HSE06@PBE gives wurtzite AlAs a calculated band gap of 2.4 eV. Experimentally, AlAs (phase not stated) has a band gap of 2.24 eV (4 K).
HSE06 hybrid DFT predicts that InAlSb2 (Pmn21, #31) has a calculated band gap of 1.0 eV.
DFT (PBE) predicts that TaNbCo4 (F-43m, #216) (uniaxial strain ∥ [001]: +2%, transverse dimensions constant) has a calculated band gap of 0.0 eV.
HSE06@PBE predicts that La2AlLuO6 (P3m1, #156) has a calculated band gap of 4.0 eV.
r2SCAN meta-GGA gives fluorite-type NiSi2 a calculated band gap of 0.0 eV.
HSE06@PBE gives AgLaW2Se8 (I-4, #82) (remark: doubtful: the step to a band edge, which was taken from another method's bands, may not hold here) a calculated band gap of 0.7 eV.
HSE06@PBE predicts that CsCNS (Pnma) (+1% biaxial strain in the (001) plane, other dimensions held) has a calculated band gap of 5.4 eV.
PBE0@PBE gives MoOS (F-43m, #216) ([001]–[110] shear strain: +1.8%) a calculated band gap of 2.6 eV.
DFT (PBE) gives Ba3Y2S6 (I4/mmm) (+1.12% shear strain between [100] and [001]) a calculated band gap of 1.7 eV.
r2SCAN meta-GGA predicts that SnZnSe2 (P-6m2, #187) has a calculated band gap of 0.6 eV.
PBE0 predicts that Pb4S3Se (R-3m, #166) has a calculated band gap of 1.5 eV.
HSE06@PBE gives 1T-HfS2 (+3% (0001) biaxial strain, out-of-plane dimension fixed) a calculated band gap of 2.0 eV. In experiments on unstrained HfS2 (CdI2-type layered hexagonal, P-3m1), the band gap is 2.01 eV (single crystal, 300 K, optical absorption).
HSE06 hybrid DFT predicts that AgInSTe (P1, #1) has a calculated band gap of 0.8 eV.
HSE06 hybrid DFT gives PbHg2SeTe2 (Imm2, #44) a calculated band gap of 0.7 eV.
GW (G0W0@PBE) predicts that zinc-blende GaAs (F-43m) (-0.8% biaxial strain in the (001) plane) has a calculated band gap of 0.7 eV. In experiments on unstrained GaAs (F-43m), the band gap is 1.42 eV (300 K, bulk).
DFT (PBEsol) gives MgB2TiO6 (R-3, #148) a calculated band gap of 3.0 eV.